DFT results

## trigonal ordered GaP0.75As0.25 (space group P3m1, #156), (11-20) in-plane biaxial strain of -1%
r2SCAN results
remark: without LO-TO splitting
highest-frequency Γ mode without LO–TO splitting: 390 cm-1

## tetragonal La2AsS (space group P4/mmm, #123)
AM05 results
remark: without LO-TO splitting
highest-frequency Γ mode without LO–TO splitting: 233 cm-1

## monoclinic Mg3Zn3S2Se4 (space group Cm, #8), cell parameters taken from Cd3Zn3S2Se4
PBEsol results
remark: without LO-TO splitting
highest-frequency Γ mode without LO–TO splitting: 328 cm-1

## Ca2CdBi2 (space group Cmc21), on the lattice of Sr2CdBi2
r2SCAN results
remark: without LO-TO splitting
highest-frequency Γ mode without LO–TO splitting: 175 cm-1

## orthorhombic Cl (elemental chlorine) (space group Cmce, #64)
optB86b-vdW results
remark: without LO-TO splitting
highest-frequency Γ mode without LO–TO splitting: 456 cm-1
experiment: highest zone-centre phonon = 540 cm⁻¹ (15 K, Raman spectroscopy)

## trigonal MgZn5S6 (space group P3m1, #156)
PBEsol results
remark: without LO-TO splitting
highest-frequency Γ mode without LO–TO splitting: 400 cm-1

## orthorhombic BaLuAgSe3 (space group Cmcm, #63)
HSE06 results
remark: without LO-TO splitting
highest-frequency Γ mode without LO–TO splitting: 181 cm-1

## orthorhombic ordered Ti0.5Zr1.5Ga (space group Fmm2, #42)
MACE-MPA-0 (machine-learned potential) results
remark: without LO-TO splitting
highest-frequency Γ mode without LO–TO splitting: 171 cm-1

## orthorhombic TiAuZnAl (space group Pmmm, #47)
PBEsol results
remark: without LO-TO splitting
highest-frequency Γ mode without LO–TO splitting: 335 cm-1

## AgAuSn8 (space group C222), -1% biaxial strain in the (100) plane
PET-OMat-S (machine-learned potential) results
remark: without LO-TO splitting
highest-frequency Γ mode without LO–TO splitting: 135 cm-1

## YRhAl5 (space group P4/mmm)
PBEsol results
remark: without LO-TO splitting
highest-frequency Γ mode without LO–TO splitting: 358 cm-1

## rhombohedral VS2 (vanadium(IV) sulfide) (space group R-3m, #166), (0001) plane strained biaxially by +1.6%, remaining dimensions unchanged
r2SCAN+D3(BJ) results
remark: without LO-TO splitting
highest-frequency Γ mode without LO–TO splitting: 408 cm-1
experiment: unstrained VS2 (P-3m1): highest zone-centre phonon = 390 cm⁻¹ (powder, 5 K, far-infrared absorption in a CsI pellet)